r2SCAN run on hexagonal NaGaGe [P63/mmc] finished: volume = 23.4 Å^3/atom
r2SCAN run on monoclinic Ca3NiCu3 [C2/m] finished: volume = 21.1 Å^3/atom
r2SCAN run on Sr5Cd3 [I4/mcm] finished: volume = 39.4 Å^3/atom [measured: volume = 39.42 Å³/atom (diffraction)]
r2SCAN run on hexagonal ErMn6Sn6 [P6/mmm] finished: volume = 19.2 Å^3/atom
r2SCAN run on orthorhombic OsGa2 [Fddd] finished: volume = 14.1 Å^3/atom
r2SCAN run on Sc2MgAl [Fm-3m] finished: volume = 20.8 Å^3/atom
r²SCAN+rVV10 run on PaBrCl3 [C2/m] finished: volume = 27.4 Å^3/atom
r²SCAN+U run on triclinic K2MnSi3O8 [P1] finished: volume = 14.8 Å^3/atom
r²SCAN+rVV10 run on Tl2HgBr4 [C2/m] finished: volume = 32.2 Å^3/atom
r²SCAN+rVV10 run on tetragonal CsRbSnI4 [I4mm] finished: volume = 49.7 Å^3/atom
r²SCAN+U run on trigonal La3CoAl2O9 [P-3m1] finished: volume = 10.9 Å^3/atom
r2SCAN run on orthorhombic Pm2O2(CO3) [Cmcm] finished: volume = 13.3 Å^3/atom
r²SCAN+rVV10 run on rhombohedral K5CuSb2 [R-3m] finished: volume = 34.9 Å^3/atom
r2SCAN run on hexagonal K3NaOs2O9 [P63/mmc] finished: volume = 14.7 Å^3/atom [measured: volume = 14.87 Å³/atom (293 K, diffraction)]
r2SCAN run on orthorhombic Ag8Ga2Sn [Imm2] finished: volume = 18.1 Å^3/atom
r2SCAN run on orthorhombic MgAu2Zn3 [Immm] finished: volume = 16.9 Å^3/atom
r²SCAN+rVV10 run on orthorhombic CaAg2GeSe4 [Pmn21] finished: volume = 26.9 Å^3/atom
r²SCAN+rVV10 run on monoclinic C6H11NO2 [P21/c] finished: volume = 7.6 Å^3/atom [measured: volume = 8.11 Å³/atom (293 K, diffraction)]
r2SCAN run on orthorhombic FeRhPd2 [Pmmn] finished: volume = 14.2 Å^3/atom
r²SCAN+rVV10 run on monoclinic C8H16CaO9P2 [C2/c] finished: volume = 9.6 Å^3/atom
r2SCAN run on orthorhombic MnGaAl [Amm2] finished: volume = 16.3 Å^3/atom
r2SCAN run on tetragonal MgCdO2 [I-42d] finished: volume = 13.8 Å^3/atom
r2SCAN run on tetragonal ZrPt5Cu2 [I4/mmm] finished: volume = 14.9 Å^3/atom
r2SCAN run on tetragonal HfZrTiIn [P4/nmm] finished: volume = 20.9 Å^3/atom